Simulation summary

1. triclinic NpCl2F2 (P-1): r2SCAN+rVV10 volume 21.8 Å³/atom
2. triclinic Cs2TeSe8 (P-1): r2SCAN+rVV10 volume 33.9 Å³/atom
3. Gd3Ga2 (I4/mcm): r2SCAN meta-GGA volume 25.9 Å³/atom [experiment: volume 25.62 Å³/atom (diffraction)]
4. tetragonal Ir2VTa (P4/mmm): r2SCAN meta-GGA volume 14.8 Å³/atom